Computed values

compound	symmetry	case	functional	mean atomic volume [Å³/atom]	measured
CdGe2Te3	P-3m1	-	PBE	27	-
In4GaAs3Sb2	Cm	-0.8% biaxial strain in the (010) plane	PBEsol	29	-
Bi2STe2	No. 160	at 1.5 GPa	PBE+D3(BJ)	29	Bi2STe2 (R-3m) at ambient pressure: volume 32.48 Å³/atom (diffraction)
W2Mo2S5Te3	Cm	-0.75% biaxial strain in the (010) plane	PBE+D3(BJ)	21	-
RbCsCuBr4	No. 119	-	PBEsol	38	-
TaNbO4	No. 47	+2.4% uniaxial strain along [010]	SevenNet-0 (machine-learned potential)	12	-
TaWMoRu	F-43m	+1% biaxial strain in the (001) plane	PBE	16	-
Sn3SeTe2	No. 12	+1.6% uniaxial strain along [010]	PET-MAD-S 1.6 (machine-learned potential)	31	-